First-principles data

Formula, Symmetry, Case, Method, Cell volume per atom [A^3/atom], experiment
hexagonal La2O2S, -, -, DFT (PBEsol), 19, volume = 19.70 Å³/atom (diffraction)
zinc-blende BeS, F-43m, under an applied pressure of 3 GPa, PET-OMAD-S+D3(BJ) (machine-learned potential), 13, -
B1 SrS, -, uniaxial [111] strain of -1.2%, optB88-vdW, 28, unstrained SrS (Fm-3m): volume = 27.27 Å³/atom (diffraction)
nickel silicide (NiSi2), Fm-3m, under an applied pressure of 20 GPa, CHGNet 0.3.0 (machine-learned potential), 12, NiSi2 (Fm-3m) at ambient pressure: volume = 13.17 Å³/atom (diffraction)
gallium aluminum nitride (GaAlN2), P4/mmm, uniaxial [001] strain of -1%, PET-OMat-S (machine-learned potential), 9, -
InTe-II, -, -, PET-OMAD-S (machine-learned potential), 29, volume = 29.22 Å³/atom (diffraction)
Heusler ScNi2Sn, Fm-3m, -, DFT (PBEsol), 15, volume = 15.10 Å³/atom (diffraction)
face-centered cubic Pd, -, -, DFT (PBE), 15, volume = 14.71 Å³/atom (diffraction)
cubic Na3SbSe4, -, -, r2SCAN meta-GGA, 26, volume = 26.38 Å³/atom (diffraction)
rock-salt CaS, Fm-3m, -, DFT (PBE), 23, volume = 23.03 Å³/atom (diffraction)
zinc-blende BP, F-43m, +1.2% uniaxial strain along [111], DFT (PBE), 12, unstrained BP (F-43m): volume = 11.68 Å³/atom (diffraction)
AlBP2, P-4m2, -, PET-OMat-S+D3(BJ) (machine-learned potential), 16, -